DFT results

PbF2 [Fm-3m], at 15 GPa / DFT-PBEsol / G_VRH: 19.90 GPa / VRH-averaged elastic modulus E: 57.04 GPa / elastic stiffness coefficient c11: 171.5 GPa / elastic stiffness coefficient c12: 128.6 GPa / elastic stiffness coefficient c44: 18.93 GPa [experimental value: PbF2 (cubic, Fm-3m) at ambient pressure: C11 88.8 GPa (single crystal, 300 K), C12 46 GPa; PbF2 (fluorite, Fm-3m) at ambient pressure: shear modulus 22.97 GPa (300 K, Hill average of single-crystal elastic constants, ultrasonic pulse), C44 24.54 GPa (single crystal); PbF2 (β, Fm-3m) at ambient pressure: Young's modulus 60.6 GPa]
CaAl2Si2-type BaCd2As2 [P-3m1] / DFT-PBEsol / G_VRH: 28.59 GPa / VRH-averaged elastic modulus E: 72.38 GPa / elastic stiffness coefficient c11: 99.18 GPa / elastic stiffness coefficient c12: 30.95 GPa / elastic stiffness coefficient c13: 29.74 GPa
Al2PAs [P-4m2], +3% biaxial strain in the (001) plane / DFT-PBEsol / G_VRH: 41.74 GPa / VRH-averaged elastic modulus E: 104.5 GPa / elastic stiffness coefficient c11: 131.5 GPa / elastic stiffness coefficient c12: 29.56 GPa / elastic stiffness coefficient c13: 53.98 GPa
hexagonal HfB2, at 2.5 GPa / PET-OMAD-S (machine-learned potential) / G_VRH: 212.2 GPa / VRH-averaged elastic modulus E: 487.7 GPa / elastic stiffness coefficient c11: 548.0 GPa / elastic stiffness coefficient c12: 48.07 GPa / elastic stiffness coefficient c13: 132.6 GPa / elastic stiffness coefficient c33: 372.1 GPa [experimental value: HfB2 (P6/mmm) at ambient pressure: shear modulus 223 GPa (ceramic); HfB2 (hexagonal, P6/mmm) at ambient pressure: Young's modulus 480 GPa]
magnesium oxide (MgO) / revPBE / G_VRH: 110.2 GPa / VRH-averaged elastic modulus E: 261.8 GPa / elastic stiffness coefficient c11: 245.3 GPa / elastic stiffness coefficient c12: 87.40 GPa / elastic stiffness coefficient c44: 137.7 GPa [experimental value: shear modulus 130.2 GPa (periclase (rocksalt), 298 K, adiabatic), Young's modulus 332 GPa (polycrystal), C11 297.8 GPa (293 K), C12 95.36 GPa, C44 154 GPa (rock-salt)]
Ta2ZrC3 [I4/mmm] / PET-OMAD-S (machine-learned potential) / G_VRH: 156.7 GPa / VRH-averaged elastic modulus E: 395.2 GPa / elastic stiffness coefficient c11: 471.2 GPa / elastic stiffness coefficient c12: 243.3 GPa / elastic stiffness coefficient c13: 105.0 GPa / elastic stiffness coefficient c33: 626.7 GPa
lithium fluoride (LiF) / DFT (LDA) / G_VRH: 62.20 GPa / VRH-averaged elastic modulus E: 150.6 GPa / elastic stiffness coefficient c11: 159.2 GPa / elastic stiffness coefficient c12: 50.57 GPa / elastic stiffness coefficient c44: 68.11 GPa / maximum phonon frequency at Γ (simulation cell): 486.3 1/cm [experimental value: shear modulus 49.1 GPa (298 K, ultrasonic pulse superposition), Young's modulus 118.64 GPa (NaCl structure, polycrystal, 298 K, Voigt-Reuss-Hill average of single-crystal constants, from single-crystal elastic constants), C11 113 GPa (single crystal), C12 45.6 GPa (single crystal), C44 62.8 GPa (single crystal, 300 K)]
rock-salt TlCl [Fm-3m] / DFT-PBE / G_VRH: 7.01 GPa / VRH-averaged elastic modulus E: 18.65 GPa / elastic stiffness coefficient c11: 37.00 GPa / elastic stiffness coefficient c12: 9.05 GPa / elastic stiffness coefficient c44: 4.24 GPa [experimental value: TlCl (Pm-3m): shear modulus 9 GPa, Young's modulus 25 GPa]